Computed values

With vdW-DF-C09, we obtain for tetragonal ReRh [P4/mmm] (uniaxial [110] strain of +1%) an electronic density of states near the Fermi level (within about 0.2 eV) of 0.938 states/eV per atom, an average band velocity magnitude at EF of 5.182 10⁵ m/s, a strain energy of 1.654 meV/atom and an axial stress under uniaxial loading (tensile positive) of 3.614 GPa. Measurements on unstrained LiGaO2 (Pna21) find a volume of 10.75 Å³/atom (diffraction). With LDA, we obtain for tetragonal LiGaO2 [P4/mmm] (uniaxial [001] strain of +1.6%) a volume of 8 Å³ per atom. Calculations on β-GaS ((0001)-plane biaxial strain: -1.5%) with PBE+D3 yield a strain energy of 4.540 meV/atom and a half-trace of the in-plane stress tensor (compression negative) of -2.075 GPa. With r2SCAN+D3(BJ), we obtain for Si3C2Ge [P63mc] (remark: doubtful: it includes the strain energy of another functional's geometry) a heat of formation of 0.2 eV/atom. With PET-OMat-S (machine-learned potential), we obtain for rhombohedral Ca2LaFeO6 [R-3] ((0001)-plane biaxial strain: -2.4%) a volume of 13 Å³ per atom. Calculations on lacunar spinel Mo4AlS8 [F-43m] ((001)-plane biaxial strain: +0.75%) with LDA yield a net magnetization of 0.0 μB per atom. Calculations on marcasite-type RuSb2 [Pnnm] ((001)-plane biaxial strain: -2%) with rev-vdW-DF2 yield a minimum optical phonon frequency ω_min at the Γ point (imaginary modes negative) of 89.84 cm⁻¹. With rVV10, we obtain for hexagonal WMoS2Te2 [P-6m2] ((0001)-plane biaxial strain: +1.6%) a strain energy of 6.004 meV/atom and a half-trace of the in-plane stress tensor (compression negative) of 2.766 GPa. Calculations on orthorhombic LaPt [Cmcm] (constrained to the LaAu lattice) with WC yield an electronic density of states near the Fermi level (within about 0.2 eV) of 0.756 states/eV per atom and an average band velocity magnitude at EF of 5.293 10⁵ m/s. In experiments on Pd (Fm-3m), the shear modulus is 48 GPa (fcc, 293 K), the Young's modulus is 115 GPa, the C11 is 227 GPa (fcc, 300 K) and the C12 is 176 GPa (fcc, 298 K). Calculations on Pd with rSCAN yield an electronic density of states near the Fermi level (within about 0.2 eV) of 2.066 states/eV per atom, an average band velocity magnitude at EF of 2.924 10⁵ m/s, a Voigt–Reuss–Hill shear modulus of 42.46 GPa, an E_VRH of 118.5 GPa, a C11 of 218.0 GPa and a C12 of 173.8 GPa. With r²SCAN, we obtain for BaCr2P2O10 [Fddd] a largest on-site spin moment of 2.420 μ_B. Calculations on monoclinic Ge4Si3C [Pm] with GFN1-xTB (tight binding) (remark: doubtful: it relaxed to a cell whose proportions differ from the given one's by over 8%) yield a volume of 20 Å³ per atom. Calculations on orthorhombic Sn2ZrNbO6 [Pmm2] with MACE-MPA-0 (machine-learned potential) yield a minimum optical phonon frequency ω_min at the Γ point (imaginary modes negative) of -46.61 cm⁻¹. Calculations on Ni4SeTe3 [P4mm] with rev-vdW-DF2 yield an electronic density of states near the Fermi level (within about 0.2 eV) of 0.967 states/eV per atom. Calculations on tetragonal CdSnO2 [P4mm] (at 2 GPa) with PBE+D3(BJ) yield a volume of 16 Å³ per atom. With GGA-PBE, we obtain for monoclinic Ti2TaNbW4 [P2/m] (uniaxial [100] strain of +0.75%) a theoretical Eg of 0.0 eV. With GGA-PBE, we obtain for orthorhombic VMo3Ge4Si4 [Imm2] an electronic density of states near the Fermi level (within about 0.4 eV) of 0.299 states/eV per atom. With GGA-PBE, we obtain for In [C2/m] a mean In-site bond distance (CN = 6) of 3.276 Å. Measurements on TiO2 (oP24, Pbca) find a = 9.19 Å (on the paper's own axes). Measurements on unstrained TiO2 (brookite, Pbca) find a density of 4130 kg/m³ (calculated from lattice parameters). With GGA-PBEsol, we obtain for brookite TiO2 [Pbca] (-0.8% biaxial strain in the (010) plane) a unit cell dimension a of 5.085 Å, a b of 9.257 Å, a cell length c of 5.400 Å, a theoretical density of 4.174 g/cc, an average nearest-neighbor distance ⟨dNN⟩ of 1.876 Å and a minimum first-shell coordination distance d_min of O of 1.857 Å. As measured, unstrained BaTiO3 (cubic, Pm-3m) has a Young's modulus of 120 GPa (ceramic, above Tc), a C11 of 214 GPa, a C12 of 140 GPa and a C44 of 119 GPa. As measured, unstrained BaTiO3 (tetragonal, P4mm) has a shear modulus of 67 GPa (293 K, polycrystal average from single-crystal data). Calculations on cubic BaTiO3 [Pm-3m] (constrained to the PbTiO3 lattice) with LDA yield a Voigt–Reuss–Hill shear modulus of 143.5 GPa, an E_VRH of 358.8 GPa, a C11 of 425.4 GPa, a C12 of 146.1 GPa and a C44 of 146.1 GPa. Calculations on rhombohedral Ba3VMn2O9 [R-3m] with r²SCAN yield a net magnetization of 0.5 μB per atom. With MACE-MPA-0 (machine-learned potential), we obtain for CuSbSe2 [R3m] (at 0.5 GPa) a volume of 27 Å³ per atom. With rVV10, we obtain for monoclinic SnGe3TeSe3 [Pm] ((001)-plane biaxial strain: +1.6%) a volume of 28 Å³ per atom. In experiments on AlAs (F-43m), the shear modulus is 42.4 GPa and the Young's modulus is 116 GPa. Calculations on wurtzite AlAs with CHGNet 0.3.0 (machine-learned potential) yield a Voigt–Reuss–Hill shear modulus of 12.01 GPa, an E_VRH of 33.75 GPa, a C11 of 67.22 GPa, a C12 of 49.31 GPa, a C13 of 53.55 GPa and a C33 of 100.0 GPa.